At the GGA-PBE level, Al₂Co₂Si (space group P4̄c2) shows a cell volume per atom of 12.8 Å³ per atom. At the r²SCAN level, KRbS (space group P4/nmm) shows a cell volume per atom of 33.8 Å³ per atom. According to r²SCAN, Fe₂Sr₃Si₃O₁₂ (space group Ia3̄d) has a cell volume per atom of 11.8 Å³ per atom. At the r2SCAN+rVV10 level, SnHf₂TeSe₄ (space group P3m1) shows a cell volume per atom of 27.9 Å³ per atom. At the r2SCAN+rVV10 level, ZrSc₂C₂Cl₂ (space group R3̄m) shows a cell volume per atom of 16.4 Å³ per atom. At the r²SCAN level, Ru₂HgO₆ (space group P3̄1m) shows a cell volume per atom of 12.4 Å³ per atom. At the r2SCAN+rVV10 level, PdBiO₃ (space group Cmcm) shows a cell volume per atom of 12.5 Å³ per atom. According to r2SCAN+rVV10, Bi₄O₅Se (space group P2/c) has a cell volume per atom of 17.6 Å³ per atom. According to r2SCAN+D4, POCl₅ (space group P2₁/m) has a cell volume per atom of 28.8 Å³ per atom. At the r²SCAN level, NiYB₂ (space group Pnma) shows a cell volume per atom of 11.7 Å³ per atom. At the r²SCAN level, MoB (space group I4₁/amd) shows a cell volume per atom of 10.3 Å³ per atom. Experiment gives MoB (I41/amd) a volume of 10.23 Å³/atom (diffraction). According to r²SCAN, Pb₂Pd₃S₂ (space group C222) has a cell volume per atom of 20.9 Å³ per atom. According to r2SCAN+U, MnLiO₄ (space group Cmcm) has a cell volume per atom of 11.9 Å³ per atom. In experiments on it, the volume is 12.27 Å³/atom (diffraction). According to r²SCAN, TiZnNa₂O₄ (space group C2) has a cell volume per atom of 13.9 Å³ per atom. According to r²SCAN, Th₃Si₄ (space group Immm) has a cell volume per atom of 22.6 Å³ per atom. According to HSE, AlHo₇Ba₁₂O₂₄ (space group P1̄) has a cell volume per atom of 17.2 Å³ per atom.